First-principles data

At the PET-OMAD-S (machine-learned potential) level, B19 TiPt (Pmma) shows a volume of 15.1 Å³ per atom. As measured, TiPt (Pm-3m) has a volume of 16.26 Å³/atom (diffraction). According to CHGNet 0.3.0 (machine-learned potential), Co5Pd3Si2Ge2 (Pmm2) (at 4.5 GPa) (remark: doubtful: it relaxed to a cell whose proportions differ from the given one's by over 8%) has a volume of 12.5 Å³ per atom. According to PET-OMat-S+D3(BJ) (machine-learned potential), NbP2Ta (No. 5) has a polycrystalline shear modulus in the Voigt-Reuss-Hill approximation of 119.3 GPa, a polycrystalline Young's modulus (Hill) of 300.4 GPa, a ν (Hill average) of 0.259, a polycrystalline P-wave velocity of 6.393 km/s, a polycrystalline transverse sound velocity of 3.647 km/s and a θD from elastic constants of 483.6 K. At the GGA-PBEsol level, GeO4Sn (No. 115) shows a lowest optical-branch frequency at the BZ center (negative for an imaginary mode) of 69.03 cm⁻¹.